First-principles data

CsSbS<sub>2</sub> (P2<sub>1</sub>/c, no. 14) by AM05 -> computed direct band gap 1.90 eV
delta-NaAsSe<sub>2</sub>, using the r2SCAN-rVV10 relaxed structure by PBE0 -> computed direct band gap 2.31 eV [lab value: NaAsSe2 (Pc): band gap = 1.75 eV (powder, optical absorption edge)]
α-NbO2 (I41/a) by HSE06 -> computed direct band gap 1.61 eV
TlCl (Pm-3m), on the r2SCAN+rVV10 structure by G₀W₀@r²SCAN -> computed direct band gap 3.64 eV [lab value: smallest direct gap = 3.42 eV]
Na<sub>3</sub>VB<sub>6</sub>O<sub>13</sub> (P2<sub>1</sub>2<sub>1</sub>2<sub>1</sub>, no. 19), using the r²SCAN-relaxed structure by DD-r²SCANH -> computed direct band gap 7.49 eV
matlockite-type BaClF (P4/nmm) by r²SCAN -> computed direct band gap 5.96 eV
Be<sub>2</sub>SiO<sub>4</sub> (R-3, no. 148) by r²SCAN+D3 -> computed direct band gap 6.79 eV [lab value: band gap = 8.5 eV (single crystal, 300 K, estimate from VUV reflection and luminescence excitation spectra)]
Cs<sub>2</sub>AgBiBr<sub>6</sub> (Fm-3m, no. 225) by LDA -> computed direct band gap 2.18 eV [lab value: Cs2AgBiBr6 (Fm-3m): smallest direct gap = 2.5 eV (film, optical absorption)]